DFT results

[PBE+D3] Lu in No. 194: spin moment of Lu = 0.00 μB
[PBE] Tl2CeP2S7 in No. 14: lattice constant a = 9.842 Å, lattice constant b = 6.794 Å, lattice constant c = 21.501 Å, cell angle β = 110.18 degrees
[LAK] cubic EuF2: energy of formation = -4.16 eV per atom [experimental value: formation enthalpy = -1188 kJ/mol (298 K, Knudsen effusion with gas dissociation energy)]
[optB88-vdW] intermetallic CeRh3 in No. 221: volume = 16.8 Å³ per atom [experimental value: volume = 16.28 Å³/atom (diffraction)]